We ran PET-OMAD-S (machine-learned potential) on B$_{2}$AsN [P-4m2, No. 115] and found that its volume per atom is 10 Å^3/atom.
When As2S3 [P-1] (-1.5% uniaxial strain along [100]) is calculated with LDA, the average electron effective mass is 0.62 m0.
When Ti$_{2}$Al$_{3}$ [R-3m, No. 166] is calculated with PBE, the volume per atom is 17 Å^3/atom.
In experiments on Fe (Im-3m), the Young's modulus is 211.4 GPa (293 K, soft iron). In experiments on Fe (α, Im-3m), the shear modulus is 82 GPa (293 K). When Fe [Fm-3m, No. 225] is calculated with LDA (remark: doubtful), the DOS near E$_{F}$ (about ±0.2 eV) is 1.569 states/eV per atom, the avg. Fermi velocity v$_{F}$ is 3.865 10⁵ m/s, the Voigt–Reuss–Hill shear modulus is 205.4 GPa, the modulus of elasticity (Hill average) is 515.2 GPa, the second-order elastic constant C$_{11}$ is 518.3 GPa and the second-order elastic constant C$_{12}$ is 264.2 GPa.
In the lab, MnCo2Ge (Fm-3m) shows an ordered moment of 3.25 μB (for Mn, XMCD). When MnCo2Ge [Fm-3m] is calculated with PBEsol, the DOS near E$_{F}$ (about ±0.2 eV) is 0.321 states/eV per atom, the avg. Fermi velocity v$_{F}$ is 5.012 10⁵ m/s, the spin polarisation of the electronic states near the Fermi level is 97.55 % and the highest spin moment of any atom is 2.902 μB.
As measured, AlN (F-43m) has a = 4.38 Å (zincblende, metastable polytype). As measured, AlN (P63mc) has a density of 3.3 g/cm³ (ceramic, 99% purity). When AlN [F-43m, No. 216] is calculated with PBE, the cell parameter a is 4.401 Å, the mass per unit volume is 3.194 g/cm3 and the mean nearest-neighbor separation is 1.906 Å.
In the lab, TiSe2 (hexagonal, P-3m1) shows a density of 5.26 g/cm³. We ran PBEsol on TiSe$_{2}$ [P4$_{2}$/nmc, No. 137] and found that its mass per unit volume is 5.537 g/cm3, its mean nearest-neighbor separation is 2.546 Å, its cell parameter a is 4.403 Å, its cell length c is 6.368 Å and its mean Ti-site bond distance (CN = 8) is 2.729 Å.
When alpha-cristobalite SiO2 [P41212] (-1.5% uniaxial strain along [001]) is calculated with SevenNet-0 (machine-learned potential), the elastic strain energy is 0.444 meV atom⁻¹ and the longitudinal stress in uniaxial tension (+) or compression (−) is -0.620 GPa.